{"compound": "molybdenum diselenide", "system": "free-standing 2D crystal, isotropic in-plane strain of -0.5%", "method": "HSE06@PBE", "ionization potential [eV]": 5.39}
{"compound": "Au2 Ni1 O4", "space_group": "I4₁/a, no. 88", "system": "(001)-plane biaxial strain: -0.5%", "method": "MACE-MPA-0 (machine-learned potential)", "remark": "doubtful: it relaxed to a cell whose proportions differ from the given one's by over 8%", "elastic strain energy [meV atom⁻¹]": 0.484, "half-trace of the in-plane stress tensor (compression negative) [GPa]": -1.293}
{"compound": "potassium dichloroargentate", "space_group": "Cm, no. 8", "method": "DFT (PBEsol)", "remark": "doubtful", "hole conductivity effective mass (directional harmonic mean) [m₀]": 1.332}
{"compound": "Co3 Cu4 Pt1", "space_group": "P3m1, no. 156", "method": "WC", "density of states within about 0.2 eV of the Fermi energy [states/eV per atom]": 0.627, "spin polarization ratio near the Fermi energy [%]": -48.08, "largest atomic spin magnetic moment [Bohr magnetons]": 1.642}
{"compound": "K1 Pb2", "space_group": "Fd3̄m, no. 227", "method": "TPSS", "cell volume per atom [Å^3/atom]": 36.2, "experiment": "K1 Pb2 (P63/mmc): volume 34.44 Å³/atom (diffraction)"}
{"compound": "Co1 Eu3 O4", "space_group": "Pm3̄m, no. 221", "method": "DFT (PBEsol)", "magnetic moment [Bohr magnetons per atom]": 2.77}
{"compound": "Li2CdSnPb2", "space_group": "R3m", "method": "DFT (r2SCAN)", "remark": "doubtful: it includes the strain energy of another functional's geometry", "enthalpy of formation [eV per atom]": -0.16}
{"compound": "ordered Sn₂.₅Ge₀.₅C₂", "space_group": "R3m, no. 160", "system": "5 GPa", "method": "DFT (PBEsol)", "relative change in volume ΔV/V0 [%]": -5.430}
{"compound": "Li7 Mg1", "space_group": "P6̄m2, no. 187", "system": "(0001)-plane biaxial strain: +0.8%", "method": "MACE-MPA-0 (machine-learned potential)", "elastic strain energy [meV atom⁻¹]": 0.260, "half-trace of the in-plane stress tensor (compression negative) [GPa]": 0.267}
{"compound": "ordered Ge₀.₆₂₅Si₀.₃₇₅", "space_group": "P3m1, no. 156", "system": "+1% strain applied along the [112̄0] axis", "method": "DFT (LDA)", "theoretical energy band gap [eV]": 0.19}
{"compound": "Ba1 Ni1 S2", "space_group": "P4/nmm, no. 129", "system": "-1% strain applied along the [110] axis", "method": "MS2", "remark": "doubtful", "density of states within about 0.2 eV of the Fermi energy [states/eV per atom]": 0.307}
{"compound": "CuAu-ordered GaAlAs2", "space_group": "P-4m2", "system": "-1% uniaxial strain along [001]", "method": "GW (G0W0@PBE)", "theoretical energy band gap [eV]": 1.84}